Simulation summary

1. BaSrHfSnO6 [R-3m], 2 + 2 superlattice: PBE mean electron effective mass 0.36 electron masses
2. Co2NiPtGe2Si2 [No. 99], 2/2 superlattice: PET-OMat-S (machine-learned potential) elastic constant C44 86.58 GPa, Poisson's ratio (Hill average) 0.350
3. lanthanum scandium oxide (LaScO3) [No. 194]: LDA calculated band gap 3.13 eV [experiment: LaScO3 (Pnma): band gap 6.0 eV (onset of optical conductivity)]
4. ScInAlGaO6 [No. 146], 2/2 superlattice: PBE volume 10.8 Å³ per atom
5. Y2Te2Se, two-dimensional crystal, double layer, interlayer rotation 180°, Te–Te eclipsed across the interface: r²SCAN+D3(BJ)-ATM ionization potential 6.15 eV
6. Al3PAsSb [No. 8]: GW (G0W0@PBEsol) calculated band gap 1.47 eV
7. AuCuSn2 intermetallic [No. 51]: r²SCAN (remark: doubtful: it includes the strain energy of another functional's geometry) formation energy -0.04 eV per atom
8. antiperovskite Mn3GaC [Pm-3m]: PBEsol density 7.687 g/cm³, mean distance to the nearest neighbour 2.037 Å, lattice constant a 3.762 Å, mean distance from Ga to its 12 nearest neighbours 2.660 Å [experiment: a = 3.898 Å (cubic perovskite, X-ray diffraction)]